DFT results

| formula | space group | system | theory | result | experimental value |
|---|---|---|---|---|---|
| monoclinic ordered Ga₀.₇₅Al₀.₂₅N | No. 6 | (001) biaxial strain, ε = -2.25% | DFT-PBE | a-axis length 5.077 angstrom; unit cell dimension b 3.123 angstrom; lattice parameter c 5.610 angstrom; crystallographic density Dx 5.454 g/cm3; avg. NN distance rNN 1.915 angstrom; shortest center-to-vertex distance in the Al coordination polyhedron 1.884 angstrom | - |
| monoclinic B1 N2 Sb1 | No. 12 | (100) biaxial strain, ε = +1.2% | rVV10 | a-axis length 15.91 angstrom; unit cell dimension b 2.889 angstrom; lattice parameter c 5.059 angstrom; crystallographic density Dx 4.657 g/cm3; avg. NN distance rNN 1.634 angstrom; shortest center-to-vertex distance in the Sb coordination polyhedron 2.041 angstrom | - |
| CdHgSSe | R3m | - | DFT-PBE | a-axis length 4.305 angstrom; lattice parameter c 21.14 angstrom; crystallographic density Dx 6.226 g/cm3; avg. NN distance rNN 2.618 angstrom | - |
| YCo3B2 | P6/mmm | - | DFT-PBE | a-axis length 5.000 angstrom; lattice parameter c 3.024 angstrom; crystallographic density Dx 7.286 g/cm3; avg. NN distance rNN 2.223 angstrom; shortest center-to-vertex distance in the Y coordination polyhedron 2.887 angstrom; maximum distance from Y to its first-shell neighbors 3.024 angstrom | a = 5.021, c = 3.025 Å (diffraction) |